DFT results

r2SCAN predicts that half-Heusler MnAuSb (remark: not the ground state) has a frequency of the lowest Γ-point optical mode (negative values denote imaginary frequencies) of 122.4 cm^-1.

PBE+D3(BJ) predicts that 1T-tin diselenide (under biaxial strain of -3% in the (0001) plane) has a frequency of the lowest Γ-point optical mode (negative values denote imaginary frequencies) of 120.7 cm^-1.

PBEsol predicts that NaCO2 (P21/c) (+0.5% uniaxial strain along [010]) has a frequency of the lowest Γ-point optical mode (negative values denote imaginary frequencies) of 56.33 cm^-1, a one-third of the trace of the high-frequency dielectric tensor of 2.358 and a zero-frequency electronic refractive index (directional average) of 1.536. In experiments on unstrained NaCO2 (P21/c), the refractive index is 1.415 (at 589 nm, least principal value).

PBEsol predicts that GaInPAs (R3m, rhombohedral) has a frequency of the lowest Γ-point optical mode (negative values denote imaginary frequencies) of 52.60 cm^-1.

PET-MAD-S 1.6+D3(BJ) (machine-learned potential) predicts that carbon dioxide (CO2) (P6222, hexagonal) has a frequency of the lowest Γ-point optical mode (negative values denote imaginary frequencies) of -258.9 cm^-1.

PET-OMAD-S (machine-learned potential) predicts that MoGeSi (Pmc21) has a frequency of the lowest Γ-point optical mode (negative values denote imaginary frequencies) of 124.4 cm^-1.

PET-OMat-S (machine-learned potential) predicts that LiSbS2 (Pmmm, orthorhombic) has a frequency of the lowest Γ-point optical mode (negative values denote imaginary frequencies) of -54.42 cm^-1.

PBEsol predicts that barium hexaboride (BaB6) (Pm-3m, cubic) (under biaxial strain of -1.5% in the (111) plane) has a frequency of the lowest Γ-point optical mode (negative values denote imaginary frequencies) of 179.9 cm^-1.